Calculated properties

According to DFT-PBEsol, ordered SnHf0.5Ti0.5O3 (No. 123) (remark: doubtful) has a conduction-band effective mass of 0.73 m_0.
According to DFT-r2SCAN, NaLiY2S4 (P-1) (P-1 order) has a conduction-band effective mass of 0.53 m_0.
At the DFT-PBEsol level, ferroelectric lithium niobate (No. 161) ([11-20] axis strained uniaxially by -1%) (remark: doubtful) shows a conduction-band effective mass of 1.20 m_0.
At the DFT-PBEsol level, ordered TlGaSe0.5Te1.5 (No. 63) (remark: doubtful: the gap is so narrow that the bands may be inverted) shows a conduction-band effective mass of 0.14 m_0.
At the DFT-PBEsol level, anatase-type ZrO2 (I41/amd) shows a conduction-band effective mass of 0.61 m_0.
According to DFT-PBEsol, ordered Zr0.5Hf0.5O2 (No. 119) (constrained to the ZrTiO4 lattice) has a conduction-band effective mass of 0.55 m_0.
According to DFT-PBE, tetragonal STO (No. 140) (under biaxial strain of -2.4% in the (001) plane) (remark: doubtful) has a conduction-band effective mass of 0.68 m_0. In the lab, unstrained SrTiO3 (I4/mcm) shows an electron mass of 1.5 m_e (single crystal, quantum oscillations).
According to DFT-PBE, ordered Sr0.5Ba0.5HfO3 (No. 123) has a conduction-band effective mass of 0.48 m_0.
According to mBJ, ordered Al0.75In0.25N (No. 8) ([010] axis strained uniaxially by +0.75%) has a conduction-band effective mass of 0.30 m_0.
At the PBE+D3(BJ) level, ordered Mo0.75W0.25S2 (No. 25) ((010) plane strained biaxially by +1.6%, remaining dimensions unchanged) (remark: doubtful) shows a conduction-band effective mass of 0.64 m_0.
According to optB88-vdW, ordered Ge0.5Si0.5O2 (No. 5) ([100] axis strained uniaxially by +2.4%) has a conduction-band effective mass of 1.41 m_0.
At the DFT-r2SCAN level, Cs2Sn2Cl3I3 (P-4m2) shows a conduction-band effective mass of 0.12 m_0.
At the DFT-PBEsol level, ordered W0.5Mo0.5S1.5Se0.5 (No. 156) (under biaxial strain of +2.4% in the (0001) plane) shows a conduction-band effective mass of 0.40 m_0.
According to PBE+D3(BJ), Cd3Ga2SnO8 (No. 8) (under biaxial strain of -1.2% in the (001) plane) has a conduction-band effective mass of 0.17 m_0.
At the DFT (LDA) level, Si2CO6 (No. 5) shows a conduction-band effective mass of 0.78 m_0.
According to PBE+D3(BJ), ordered Sn0.5Ge1.5SiN4 (No. 6) ([100] axis strained uniaxially by +1.6%) has a conduction-band effective mass of 0.31 m_0.